PBEsol predicts that a neutral O vacancy (site 1 of 3) in CaCdSi2O6 (C2/c) (40-atom cell, from the pure elements) has a defect formation energy of 5.9 eV.
MACE-MPA-0 (machine-learned potential) predicts that a (110)-oriented B1 HfN surface (9.5 Å film) has a surface energy of 2.4 J/m².
r2SCAN predicts that a neutral Sn-on-Ge antisite defect in ordered Sn0.125Si0.375Ge0.5 (P-43m) (32-atom cell, from the pure elements) (remark: doubtful: it includes the strain energy of another functional's geometry) has a defect formation energy of 0.6 eV.
PBE predicts that the (100) surface of Cu3Al4 (C2/m) (13.1 Å film) has a density of states within about 0.2 eV of the Fermi level of 0.346 states/eV per atom.
r2SCAN gives a neutral Zn-on-Ag antisite defect in ZnAg3 (P63/mmc) (24-atom cell) (remark: doubtful) a density of states within about 0.4 eV of the Fermi level of 0.251 states/eV per atom.
HSE06@PBE gives a (11-20)-oriented ordered Mg0.5Zn0.5O surface (R-3m) (6.0 Å film) a calculated band gap of 2.8 eV. In experiments on Mg0.5Zn0.5O (alloy, P63mc), the band gap is 4.5 eV (film).
PBEsol predicts that ordered Sn0.2Si0.3Ge0.5 (C2) has a lattice constant a of 12.82 Å, a lattice constant b of 5.764 Å and a lattice constant c of 9.071 Å.
LDA gives As substituting for P (site 1 of 2) in Mg3P2 (Ia-3) (1 in 16) (remark: doubtful) a substitution energy of 0.1 eV.
LDA gives a (110)-oriented half-Heusler TiPtGe surface (F-43m) (4.2 Å film) a surface energy of 2.1 J/m².
r2SCAN predicts that a (100)-oriented Cs2SnBrCl5 surface (I4mm) (3.7 Å film) has an electron affinity of 3.8 eV.
PET-OMat-S (machine-learned potential) gives Na3LiBr2Cl2 (Cmm2) a volume of 30 Å³ per atom.
HSE06 gives CsRbSBr3I3 (R3m) a calculated band gap of 1.6 eV.
r2SCAN gives a (100)-oriented SrCu2Sb2 surface (P4/nmm) (9.0 Å film) a mean distance to the nearest neighbour of 2.724 Å, a distance between the film's outermost nuclei of 7.308 Å and a shortest distance between two atoms of 2.549 Å.
PBEsol gives a (100)-oriented β-tin-type InSb surface (I-4m2) (5.8 Å film) a mean distance to the nearest neighbour of 3.041 Å, a distance between the film's outermost nuclei of 3.594 Å and a shortest distance between two atoms of 3.041 Å.
optB88-vdW gives a (100) film of LaFeSi (about 8 Å thick (on the ordered crystal's own axes), with Y for the outermost La) a density of states within about 0.2 eV of the Fermi level of 0.797 states/eV per atom, a spin polarisation near the Fermi level of -30.62 % and a largest spin moment on one atom of 1.416 μB.
PBEsol gives a (111)-oriented Ti3Ag surface (Pm-3m) (4.7 Å film) a work function of 4.2 eV.
r2SCAN gives a (001)-oriented MgHfTiO5 surface (C2/m) (10.1 Å film) an electron affinity of 3.7 eV.
PBEsol gives the (100) surface of YTeF (P4/nmm) (12.2 Å film) an ionization potential of 4.5 eV.
PBE gives a neutral Ir vacancy in CuIrAl (Pmmm) (24-atom cell, from the pure elements) (remark: doubtful: it includes the strain energy of another functional's geometry) a defect formation energy of 1.9 eV.
PBE+D3(BJ) gives a 2D slab of In8Te2Se5S (Pm) (1 layer) an electron affinity of 4.3 eV.
PBEsol predicts that In2GaBAl4N8 (Cm) has a calculated band gap of 1.9 eV.
r2SCAN gives a (11-20)-oriented w-BN surface (P63mc) (10.2 Å film) a calculated band gap of 4.6 eV. Measurements on bulk BN (h-BN, P63/mmc) find a band gap of 5.9 eV (approximate).
SevenNet-l3i5 (machine-learned potential) gives CrNi3 (P-6m2) a bulk modulus of 252 GPa.
r2SCAN gives a (111)-oriented Cu3Au-type VPt3 surface (13.6 Å film) a net moment of 0.3 μB per atom.